Q: What does rev-vdW-DF2 give for CaHfAu2Sn4 (space group P4/mmm, tetragonal) (remark: without LO-TO splitting)?
A: The maximum zone-center phonon frequency (no LO-TO splitting) is 192 cm-1.

Q: What does DFT (PBEsol) give for ZrTaGe2Si2 (space group C2, monoclinic)?
A: The near-Fermi-level density of states (DOS, window half-width ≈ 0.2 eV) is 0.257 states/eV per atom.

In experiments on In0.5Ga1.5O3 (alloy, monoclinic beta-Ga2O3 type (dominant), C2/m), the band gap is 4.55 eV (film).
Task: estimate the HSE06@PBE result for ordered In0.5Ga1.5O3 (space group Cm, monoclinic) (under biaxial strain of +1.5% in the (001) plane, other dimensions fixed).
Answer: computed VBM–CBM gap 3.03 eV

Experiment gives Zn0.75Mg0.25S (alloy, P63mc) a band gap of 3.95 eV (film, 300 K, optical transmission).
Q: What does HSE06@PBE give for MgZn3S4 (space group Pm)?
A: The computed VBM–CBM gap is 3.59 eV.